DFT results

With PBE+D3, we obtain for beta-Ag2Te (P21/c) a calculated band gap of 0.0 eV. As measured, it has a band gap of 0.06 eV (bulk).
With PBE, we obtain for Ru₆CoNiSi₄ (Pm, #6) a ⟨dNN⟩ (Co site, 13-fold coordination) of 2.649 Å.
With PBE, we obtain for Y₂Al₅BN₈ (P3m1, #156) (in the unit cell of Sc₂Al₅BN₈) a mean nearest-neighbour (NN) spacing of 1.846 Å and a ⟨dNN⟩ (Y site, 4-fold coordination) of 2.135 Å.
With r2SCAN, we obtain for In2AlSb3 (I-4m2) (+1% biaxial strain in the (001) plane, other dimensions held) (remark: without LO-TO splitting) a highest phonon wavenumber at q = 0 (without LO–TO splitting) of 302 1/cm.
Calculations on ordered InSb₀.₅As₀.₅ (P-4m2, #115) with r2SCAN+D3(BJ)-ATM (remark: doubtful: it includes the strain energy of another functional's geometry) yield an E_f of -0.3 eV per atom.
Calculations on ordered Ga₀.₇₅Al₀.₂₅P (Cm, #8) with LDA yield a cell volume per atom of 20 Å3/atom.
With TPSS, we obtain for ordered Ga₀.₅In₀.₅N (R-3m, #166) a cell volume per atom of 11 Å3/atom.
With PET-MAD-S 1.6 (machine-learned potential), we obtain for SnPb₉Si₆ (P3m1, #156) (remark: without LO-TO splitting) a highest phonon wavenumber at q = 0 (without LO–TO splitting) of 345 1/cm.
With PBE+D3(BJ), we obtain for ordered Ba₀.₅Sr₀.₅F₂ (P4/mmm, #123) (+2% equibiaxial strain in (100)) a cell volume per atom of 19 Å3/atom.
With r2SCAN, we obtain for a 2D slab of manganese thiophosphate (MnPS₃) (remark: not the ground state) a calculated band gap of 0.9 eV.
Calculations on InSn (Cmme, #67) ((100) biaxial strain, ε∥ = -4.5%, ε⊥ = 0) with PBE yield a mean nearest-neighbour (NN) spacing of 3.181 Å, a min. In–1NN distance of 3.181 Å and a maximum first-shell bond length around indium of 3.409 Å.
Calculations on MgNiZn (Imma, #74) (-0.75% strain applied along the [100] axis) with PBE yield a density of states within about 0.2 eV of the Fermi energy of 0.435 states/eV per atom.
With SevenNet-l3i5 (machine-learned potential), we obtain for indium gallium zinc oxide (InGaZnO₄) (R3m, #160) (+2.4% equibiaxial strain in (0001)) (remark: without LO-TO splitting) a highest phonon wavenumber at q = 0 (without LO–TO splitting) of 599 1/cm.
With LDA, we obtain for a 2D slab of ordered AlSe₀.₅S₀.₅ (ε_biax = +3% in plane) (remark: without LO-TO splitting) a highest phonon wavenumber at q = 0 (without LO–TO splitting) of 468 1/cm.
With GFN1-xTB (tight binding), we obtain for ordered InP₀.₅As₀.₅ (P3m1, #156) (+1% equibiaxial strain in (0001)) a cell volume per atom of 28 Å3/atom.
With PBEsol, we obtain for ordered Sc₀.₅In₀.₅N (R-3m, #166) (-1% equibiaxial strain in (10-10)) a calculated minimum direct band gap of 2.362 eV.
With r2SCAN, we obtain for AlIn3N4 (Imm2) (remark: doubtful: it includes the strain energy of another functional's geometry) an E_f of 0.0 eV per atom.
With PBE, we obtain for ordered TiPtSi₀.₅Ge₀.₅ (P-4m2, #115) a cell volume per atom of 17 Å3/atom.
Calculations on Ti₂NbTa₂C₅ (R3m, #160) with PBEsol yield a cell volume per atom of 11 Å3/atom.
Calculations on Ti₄Al₂CN (P-3m1, #164) with SCAN yield a density of states within about 0.2 eV of the Fermi energy of 0.434 states/eV per atom.
With SCAN, we obtain for ordered MoSe₀.₂₅Te₁.₇₅ (Pm, #6) (-0.8% equibiaxial strain in (001)) a calculated minimum direct band gap of 0.832 eV.
Calculations on W₃HfSe₆Te₂ (P-6m2, #187) with r2SCAN yield a density of states within about 0.4 eV of the Fermi energy of 0.164 states/eV per atom.
Calculations on K₂RbScCl₆ (Fm-3m, #225) with PBE yield an E_f of -2.0 eV per atom.
With PBEsol, we obtain for wurtzite gallium(III) phosphide (+1% equibiaxial strain in (10-10)) a cell volume per atom of 20 Å3/atom. Measurements on unstrained GaP (F-43m) find a volume of 20.24 Å³/atom (diffraction).
Calculations on ordered Ta₀.₅Nb₀.₅WCN (Pmm2, #25) (+1.5% equibiaxial strain in (001)) with PBEsol yield a cell volume per atom of 11 Å3/atom.
With LDA, we obtain for PbGa₂O₄ (Cc, #9) (-1.5% equibiaxial strain in (001)) an energy relative to the unstrained structure of 2.982 meV atom⁻¹ and an average in-plane stress (tensile positive) of -2.243 GPa.
With PBE, we obtain for Ta₃VO₈ (Cmmm, #65) an E_f of -2.6 eV per atom.
With PW91, we obtain for β-manganese(IV) oxide ((001) biaxial strain, ε∥ = +2.4%, ε⊥ = 0) a total magnetic moment per atom of 0.0 Bohr magnetons per atom.
Calculations on ordered CdS₀.₂Se₀.₄Te₀.₄ (R3m, #160) (+0.5% strain applied along the [0001] axis) with PBE yield a ⟨ε⊥⟩ of -0.146 %.
Calculations on magnesium germanium diarsenide (MgGeAs₂) (I-42d, #122) with PBEsol yield a calculated band gap of 0.7 eV.
With PBE, we obtain for kieserite-type H₂CoSeO₅ a cell volume per atom of 11 Å3/atom.
Calculations on orthorhombic platinum monosilicide (Pnma, #62) with r2SCAN yield an E_f of -0.7 eV per atom. Measurements on PtSi (Pnma) find a formation enthalpy of -120 kJ/mol (298.15 K).